Simulation summary

According to PBEsol, CuHg2GaTe2S2 [P1] has a ΔE_f of -0.28 eV atom⁻¹.

At the HSE06 level, Ge2MgO6Ru [C2/m] shows a ΔE_f of -1.49 eV atom⁻¹.

According to r2SCAN+D3(BJ), Re3S5Se [P3m1] has a ΔE_f of -0.37 eV atom⁻¹.

At the HSE06 level, Zn7Al [Fm-3m] (remark: doubtful: it includes the strain energy of another functional's geometry) shows a ΔE_f of 0.05 eV atom⁻¹.

At the PBEsol level, CsRbLi2Te2 [P4mm] shows a ΔE_f of -1.07 eV atom⁻¹.

At the PBEsol level, CaS2Sn [P4/nmm] shows a ΔE_f of -1.33 eV atom⁻¹.

At the PET-MAD-S 1.6 (machine-learned potential) level, AgCuFrPo2 [I-4m2] (remark: doubtful: it relaxed to a cell whose proportions differ from the given one's by over 8%) shows a ΔE_f of -0.29 eV atom⁻¹.

At the SCAN level, S3SeW2 [Imm2] (remark: doubtful: it includes the strain energy of another functional's geometry) shows a ΔE_f of -0.55 eV atom⁻¹.

At the HSE06 level, K3LiO2 [Ibam] shows a ΔE_f of -1.12 eV atom⁻¹.

At the rMS-RPBEl level, AsCu [P-3m1] shows a ΔE_f of 0.11 eV atom⁻¹.

At the HSE06 level, C3MoNbV [Imm2] (remark: doubtful: it includes the strain energy of another functional's geometry) shows a ΔE_f of -0.32 eV atom⁻¹.

According to PBEsol, AlInNa2Se4 [I-4] has a ΔE_f of -0.89 eV atom⁻¹.

At the HSE06 level, CGe3Si3Zr [Amm2] shows a ΔE_f of 0.25 eV atom⁻¹.

According to r2SCAN, Ag2HgI4 [P-42m] (remark: doubtful: it includes the strain energy of another functional's geometry) has a ΔE_f of -0.47 eV atom⁻¹.

According to PBEsol, Ti4VMo3C4 [R3m] has a ΔE_f of -0.47 eV atom⁻¹.

According to WC, Na2In4ICl5 [C2/m] (remark: doubtful: it includes the strain energy of another functional's geometry) has a ΔE_f of -1.05 eV atom⁻¹.

According to HSE06, PtRu [P4/nmm] has a ΔE_f of -0.04 eV atom⁻¹.

According to PET-MAD-S 1.6 (machine-learned potential), K3Zn2F7 [I4/mmm] has a ΔE_f of -2.89 eV atom⁻¹.

According to optB86b-vdW, CdHg3Te4 [R3m] (remark: doubtful: it includes the strain energy of another functional's geometry) has a ΔE_f of -0.14 eV atom⁻¹.

According to PET-OMat-S (machine-learned potential), AlC3NSi3 [Pm] has a ΔE_f of -0.51 eV atom⁻¹.

As measured, LaAl3 (P63/mmc) has a formation enthalpy of -176 kJ/mol (powder, direct calorimetry). At the vdW-DF2 level, D019 lanthanum trialuminide shows a ΔE_f of -0.51 eV atom⁻¹.

At the PET-OMat-S (machine-learned potential) level, CaNiPb [P4/nmm] shows a ΔE_f of -0.27 eV atom⁻¹.

According to r2SCAN, Mg2O3SZr [Cm] has a ΔE_f of -2.76 eV atom⁻¹.

At the r2SCAN+D3(BJ) level, Pt3Se5Te [R3] shows a ΔE_f of -0.43 eV atom⁻¹.